1. CaCu5 (space group P6/mmm): DFT (r2SCAN) ρ_calc 6.73 g/cm³, decomposition energy (negative if stable) -30 meV per atom, E_coh 3.71 eV per atom, DOS(E_F) 0.38 per eV per atom
2. orthorhombic SnScBaS (space group Cmcm): DFT (r2SCAN) formation enthalpy -1.47 eV per atom
3. orthorhombic Ag4La2Ca5Si4 (space group Immm): a learned potential, on a structure that the potential relaxed and DFT didn't MLIP-relaxed volume (no DFT relaxation) 24.79 Å³/atom, formation energy from a machine-learning potential on its own relaxed structure without DFT relaxation -0.431 eV per atom, ΔE_MLIP vs. competing phases (MLIP-relaxed, not DFT-relaxed) 52 meV per atom
4. orthorhombic CuYBaTe3 (space group Cmcm): an optimally tuned hybrid (PBE-based, with a spin-orbit correction) offset of the lowest direct gap above the band gap, calculated with the optimally tuned hybrid 0.41 eV
5. CaYOF3 (space group P4/nmm): r2SCAN+rVV10 ρ_calc 4.23 g/cm³, decomposition energy (negative if stable) 10 meV per atom, E_coh 6.28 eV per atom
6. triclinic Rh2Al2ZnO7 (space group P-1): DFT (r2SCAN) compression modulus 185 GPa
7. cubic CaNaP (space group F-43m), (211) slab: r2SCAN+rVV10 surface energy σ 0.91 J m⁻²
8. contact with 2 atomic layers of MgS sandwiched between La and GaP(110): our DFT code (LDA) electron barrier height 1.43 eV, log10 of the mid-gap state density 13.27 per eV and cm², ideal work of separation 1.44 J m⁻², pinning factor S 0.26
9. monoclinic PdP2H2 (space group P21/c): r2SCAN+rVV10 formation enthalpy -0.27 eV per atom
10. Cu2O, doped with 10^16 cm⁻³ Li, grown at 800 °C with anion share 0.25: our DFT code (r2SCAN) log10 of the compensating charge density in cm⁻³ 15.54
11. TiP (space group P63/mmc), (10-10) surface: PET-MAD (on structures that it relaxed, not DFT) dissociative adsorption barrier of gas-phase H2 (MLIP, on MLIP-relaxed structures) 0.53 eV, dissociation barrier of adsorbed H2 (MLIP, on MLIP-relaxed structures) 0.67 eV
12. configuration 601036 of 4 Ge on Si(001): our DFT code (PBEsol) energy difference ΔE with respect to the starting configuration -0.59 eV
13. K2ZnTe2 (space group Ibam): r2SCAN+rVV10 volume per atom 34.7 Å³/atom
14. Re2Pd2Ag (space group P-3m1): DFT (r2SCAN) formation enthalpy -0.02 eV per atom
15. monoclinic ZrYSi2 (space group P21/m): DFT (PBE) calculated band-gap energy 0.00 eV
16. cubic Hg3O2F2 (space group I213): r2SCAN+rVV10 ρ_calc 10.37 g/cm³, decomposition energy (negative if stable) 84 meV per atom, E_coh 2.29 eV per atom
17. WS2 with 10^19.6 tantalum dopant atoms per cubic centimetre, synthesized at 600 °C with the anion share set to 0: our DFT code (r2SCAN) (remark: in holes, at the solubility limit) log10 of the doping limit per cubic centimeter 20.43
18. hexagonal BeBaSi (space group P63/mmc), (0001) slab: r2SCAN+rVV10 surface energy σ 1.03 J m⁻²
19. orthorhombic Sc2SrSe4 (space group Cmcm): r2SCAN+rVV10 ρ_calc 4.78 g/cm³, decomposition energy (negative if stable) 29 meV per atom, E_coh 5.12 eV per atom
20. SrNdThAl6 (space group P6mm): DFT (r2SCAN) ρ_calc 4.59 g/cm³, decomposition energy (negative if stable) 29 meV per atom, DOS(E_F) 0.33 per eV per atom
21. cubic GaN doped with magnesium to a concentration of 10^15.6 cm⁻³ and annealed at 800 °C after growth at 1000 °C, anion share 1 and a hydrogen pressure of 10^−1 bar: VASP (PBEsol with hybrid band edges) (remark: hydrogen from H2 or its compound with the anion, whichever gives it the lower chemical potential) acceptor transition level relative to the VBM 0.127 eV
22. orthorhombic Ir2Ca2Ge (space group Immm): DFT (PBE) magnetic moment per atom 0.00 μ_B/atom
23. orthorhombic hafnium nitride bromide (space group Pmmn): r2SCAN+D4 volume per atom 21.4 Å³/atom; vs observed: volume = 21.12 Å³/atom (diffraction)
24. orthorhombic LaB2N3 (space group C2221): r2SCAN+rVV10 decomposition energy (negative if stable) 28 meV per atom